Formula, Symmetry, Theory, Atomic volume [A^3/atom], experiment
YNbO4, "P21, No. 4", MACE-MPA-0 (machine-learned potential), 12.5, YNbO4 (C2/c): volume 12.36 Å³/atom (diffraction)
ScCoRh, "Imma, No. 74", DFT-PBE, 15.0, -
Ga4Te2SeS, "Cm, No. 8", MACE-MPA-0+D3(BJ) (machine-learned potential), 26.4, -
Mo3Al3SiGe2, "C2, No. 5", DFT-PBE, 15.0, -
C49 HfSi2, -, PET-OMat-S (machine-learned potential), 16.4, volume 16.23 Å³/atom (diffraction)
Al4ZrTiO10, "Amm2, No. 38", SevenNet-0 (machine-learned potential), 11.0, -
In6AsP2Sb3, "P31m, No. 157", optB88-vdW, 32.3, -
Ga3Al2AsSb4, "Cm, No. 8", PET-OMAD-S (machine-learned potential), 27.5, -
rock-salt InN, Fm-3m, DFT-PBEsol, 12.5, InN (P63mc): volume 15.39 Å³/atom (diffraction)
GaAlNAs, "R3m, No. 160", DFT-PBEsol, 16.0, -
B20 CoSi, -, SevenNet-l3i5+D3(BJ) (machine-learned potential), 10.5, -
CoCuAl3, "P3m1, No. 156", MACE-MPA-0 (machine-learned potential), 14.1, -